First-principles data

Formula, Space group, Case, Functional, Remark, Result, observed
C6H4BCl3N2Se, C2/m, at 6 GPa, PET-OMAD-S+D3(BJ) (machine-learned potential), -, wavenumber of the lowest-lying optical phonon at the Brillouin zone centre (negative if imaginary) 83.45 cm⁻¹, -
HgGaSe2, I4/mcm, at p = 8 GPa, PBEsol, -, atomic volume 20.0 Å3/atom, -
In3Ga2PAs4, Cm, -, HSE06, -, calculated band gap Eg 0.83 eV, -
WCu4, R-3m, lattice parameters set to WPd4 values, r2SCAN, -, density of electronic states g(E) within roughly 0.2 eV on either side of the Fermi level 0.509 states/eV per atom; elastic modulus C11 80.85 GPa; elastic modulus C12 126.5 GPa; elastic modulus C13 23.34 GPa; elastic modulus C33 104.2 GPa; elastic modulus C44 26.57 GPa, -
Ag2MnSiS4, I-42m, spins 120° spiral, PBEsol, -, mean distance to the closest neighbouring atom 2.263 Å, -
TiW4Si3C8, P3m1, -, MS-B86bl, -, density of electronic states g(E) within roughly 0.4 eV on either side of the Fermi level 0.435 states/eV per atom, -
LaCoSn6, P4/mmm, at p = 1.5 GPa, optB86b-vdW, -, calculated band gap Eg 0.00 eV, -
CaGa2GeO6, R-3, -, AM05, -, atomic volume 12.3 Å3/atom, -
C4Cl3CoO4Ge, R3, -, r2SCAN+D3(BJ), -, enthalpy of formation -0.86 eV atom⁻¹, -
FeIrSe3, Cmc21, -, SevenNet-l3i5 (machine-learned potential), -, K0 127 GPa, -
VAlO3, P63/mmc, spins up-down-up-down, LDA, -, magnetization M 0.00 μB per atom, -
Bi3SbS3, P21/m, biaxially strained by +1% in the (100) plane, LDA, -, reciprocal of the direction-averaged inverse hole effective mass 0.352 m₀, -
Sr5PbS6, P-31m, -, GAM, -, K0 46 GPa, -
C29H23OP, Cc, at p = 1 GPa, PET-OMAD-S+D3(BJ) (machine-learned potential), -, wavenumber of the lowest-lying optical phonon at the Brillouin zone centre (negative if imaginary) 31.54 cm⁻¹, -
Ga2Al4N3As3, Cm, [010] axis strained uniaxially by +2%, LAK, -, density of electronic states g(E) within roughly 0.4 eV on either side of the Fermi level 0.053 states/eV per atom, -
calcite-type YbBO3, -, -, HSE06, 4f levels left out, calculated band gap Eg 7.23 eV, -
CrMoPt6, P-6m2, -, HSE06, doubtful, enthalpy of formation -0.30 eV atom⁻¹, -
BaV5O8, P4/m, -, PBEsol, -, elastic modulus C33 538.8 GPa; elastic modulus C44 122.4 GPa; VRH Poisson's ratio 0.247; longitudinal acoustic velocity (polycrystalline average) 7.820 km/s; polycrystalline shear wave velocity 4.531 km/s; Debye temperature (elastic) 684.2 K, -
ZrTi2NbN4, R3m, -, SevenNet-0 (machine-learned potential), -, atomic volume 10.6 Å3/atom, -
TiNi4Ag, F-43m, at p = 10 GPa, r2SCAN, -, calculated band gap Eg 0.00 eV, -
AuCu2Ag, P4/mmm, -, HSE12s, -, calculated band gap Eg 0.00 eV, -
La4Ti3O12, R-3, biaxially strained by +0.8% in the (0001) plane, HSE06, -, calculated band gap Eg 4.46 eV, "unstrained La4Ti3O12 (R-3): band gap = 3.95 eV (powder, diffuse reflectance onset)"
C3H6N8, P-1, "+2% biaxial strain in (001), no Poisson relaxation", HISS, doubtful, reciprocal of the direction-averaged inverse hole effective mass 3.006 m₀, -
MoCo2Ni, P4/mmm, -, LDA, "doubtful: the average over energy may be far from the value at the Fermi level itself, and can even change the other way", density of electronic states g(E) within roughly 0.2 eV on either side of the Fermi level 0.789 states/eV per atom, -